First-principles data

Compound & Symmetry & Case & Method & Atomic volume [Å^3/atom] & experiment \\
\hline
TiNbCo$_2$Cu$_2$ & P$\bar{3}$m1 & - & DFT (PBEsol) & 13 & - \\
Sc4Au2TlCd & P4/mmm & 1 + 1 superlattice & HSE06 hybrid DFT & 21 & - \\
V$_3$Mo$_3$Sn$_2$ & R32 & 1 + 1 superlattice & r2SCAN meta-GGA & 16 & - \\
antiperovskite Ca$_3$SnO & - & - & r2SCAN meta-GGA & 22 & volume 22.59 Å³/atom (diffraction) \\
ZrCuSi & Pnma & - & PET-OMat-S (machine-learned potential) & 16 & - \\
Ge$_4$SPoTe$_2$ & Fmm2 & - & PET-MAD-S 1.6 (machine-learned potential) & 27 & - \\
LuScSe$_4$ & P4mm & 3 + 3 superlattice & DFT (PBEsol) & 20 & - \\
TaNb$_5$ & P$\bar{3}$m1 & - & r2SCAN meta-GGA & 18 & - \\
IrGe & Pnma & - & HSE06 hybrid DFT & 15 & volume 15.37 Å³/atom (diffraction) \\
LaAuInGa2 & Imm2 & - & HISS & 22 & - \\
W$_2$Pd$_4$CdAu & R$\bar{3}$m & 1 + 1 superlattice & PET-OMAD-S (machine-learned potential) & 16 & - \\
ordered Hf$_2$CTe$_{0.5}$Se$_{0.5}$ & R3m & 2 + 2 superlattice & r2SCAN meta-GGA & 17 & - \\
Sr$_2$FeRuO$_6$ & Fm$\bar{3}$m & - & PET-OMat-S (machine-learned potential) & 12 & - \\
SrCaPd4Al2 & Pmm2 & 1 + 1 superlattice & DFT (PBEsol) & 21 & - \\
LaRhBC & P4/nmm & - & PET-OMAD-S (machine-learned potential) & 14 & - \\
HfTiPd6 & P4/mmm & 1 + 1 superlattice & DFT (PBEsol) & 15 & - \\